Computed values

Rh4Pd in Immm by HSE06 (remark: doubtful: a missing or small moment may come from starting with too little spin, or none) → density of states within about 0.4 eV of the Fermi level 0.997 states/eV per atom
Mg2Pd9Au in P4/mmm by r2SCAN+SOC → density of states within about 0.4 eV of the Fermi level 0.812 states/eV per atom
ZrTaNbMoS8 in Pmm2 by HSE06+D3(BJ) → formation energy -1.27 eV per atom
Cs6Ag3AuI2 in C2 by WC (remark: doubtful) → hole mass (harmonic mean over directions) 1.060 m_e
CdI2 in P-3m1, freestanding sheet, 3-layer-thick film by r2SCAN+D3(BJ) → hole mass (harmonic mean over directions) 0.803 m_e
ZrSeTe in P6_3mc, freestanding sheet, layer count 1 by HSE06+D3(BJ) (remark: doubtful) → ionization energy 5.11 eV
Ti4SnC2Se in P-6m2, point defect Ti_Sn^×, 32-site supercell, all Δμ = 0 relative to the elemental phases by PBEsol → formation energy 1.60 eV
InSb-IV in Cmcm by PBEsol → density of states within about 0.4 eV of the Fermi level 0.364 states/eV per atom
Pb3SSeTe in C2/m by HSE06 → calculated band gap 0.75 eV
PbCd3Se2Te2 in Cm, point defect Sb_Se (4-fold site), substitution level 1/8 by HSE06 (remark: doubtful: it includes the strain energy of another functional's geometry) → substitution energy 1.91 eV
Ba2MnB2O6 in C2/m by HSE06 (remark: not the ground state) → lattice constant a 9.511 Å, lattice constant b 5.324 Å, lattice constant c 6.460 Å, density 5.162 g/cm³, mean distance to the nearest neighbour 1.699 Å, β of the conventional cell 118.4 °
Mg2Sn3GeO6 in Cm by HSE06 → onset of strong absorption (10 per μm) 3.182 eV, reflectance at 589 nm 16.13 %, refractive index at 589 nm 2.342, extinction coefficient at 589 nm 0.000, refractive index at 193 nm 1.682, extinction coefficient at 193 nm 1.263
YUBi2 in P4/mmm by PET-OMat-S (machine-learned potential) → bulk modulus 55 GPa
Au3Ag2Zn2 in C2/m, (0 0 1) surface plane, 12.6 Å thick film by r²SCAN → calculated band gap 0.00 eV
TaNbC2 in I4_1/amd, (1 0 1) surface plane, 11.9 Å thick film by HSE06 (remark: doubtful: it includes the strain energy of another functional's geometry) → surface energy 2.44 J/m²
Mn2Fe4CoNiPd4 in Pmm2 by PBEsol → density 9.505 g/cm³, mean distance to the nearest neighbour 2.562 Å, lattice constant a 2.684 Å, lattice constant b 3.537 Å, lattice constant c 16.13 Å, mean distance from Ni to its 12 nearest neighbours 2.584 Å
stannite Cu2CdGeSe4 in I-42m, point defect Li_Cd, substitution level 1/4 by HSE06 (remark: doubtful: it includes the strain energy of another functional's geometry) → substitution energy -0.23 eV
SrPb2Ti3O9 in Pm, point defect V_Pb^× (site 1 of 2), simulation box of 30 atoms by r²SCAN → mean outward shift of the defect site's first shell of neighbours 0.211 Å, largest shift of a host atom 0.614 Å
TiIr2Ga in I4/mmm by BLYP → density of states within about 0.2 eV of the Fermi level 0.263 states/eV per atom, mean Fermi velocity 7.062 10⁵ m/s
Nb4Mn4Ru4AlGa3 in P-43m by OFR2 → density of states within about 0.4 eV of the Fermi level 0.767 states/eV per atom, spin polarisation near the Fermi level -76.00 %, largest spin moment on one atom 1.044 μB
Cu4MnNiGe2S8 in Amm2 by optPBE-vdW → magnetic moment 0.35 μB per atom
CuGa2Te4, (101) film, about 10 Å thick (on the ordered crystal's own axes), with Se for the outermost Te by PBEsol → density of states within about 0.2 eV of the Fermi level 0.575 states/eV per atom
PtNi2 in Cmcm, (0 0 1) surface plane, 9.2 Å thick film by optB88-vdW → density of states within about 0.2 eV of the Fermi level 1.655 states/eV per atom, spin polarisation near the Fermi level -64.37 %, largest spin moment on one atom 0.756 μB
LiSrSb in P4/nmm by r²SCAN → volume 27.9 Å³ per atom; vs measured: LiSrSb (Pnma): volume = 27.29 Å³/atom (diffraction)
CuF3, O substituting for F in a sheet, 1 in 24 by r2SCAN+D4 → calculated widest gap near the Fermi level 1.627 eV, calculated gap between filled and empty levels 1.627 eV
AgHgS in C2/m by PBEsol (remark: doubtful: it relaxed to a cell whose proportions differ from the given one's by over 8%) → volume 22.8 Å³ per atom
zircon-type HfSiO4, point defect Al_Si, Al doping level: 16.7% by PBEsol (remark: doubtful) → net spin moment of the cell 0.353 μB, largest spin moment on one atom 0.037 μB
Ba2PdPH in P2_1/m, (0 1 0) surface plane, 8.8 Å thick film by PBEsol → surface energy 0.61 J/m²
Ta2Mo5 in R-3m by PBEsol (remark: without LO-TO splitting) → highest zone-center phonon 244 cm⁻¹
Zr2Zn2GaAl in P-6m2, (11-20) surface plane, 8.5 Å thick film by PET-MAD-S 1.6 (machine-learned potential) → surface energy 1.73 J/m²
La2Cu2O5 in Pbam, (0 1 0) surface plane, 15.6 Å thick film by HSE06 → density of states within about 0.2 eV of the Fermi level 0.199 states/eV per atom
Ta5WMo6 in Immm, point defect V_Mo^× (next to 7 Ta and 1 W), simulation box of 24 atoms by r²SCAN → mean outward shift of the defect site's first shell of neighbours -0.039 Å, largest shift of a host atom 0.059 Å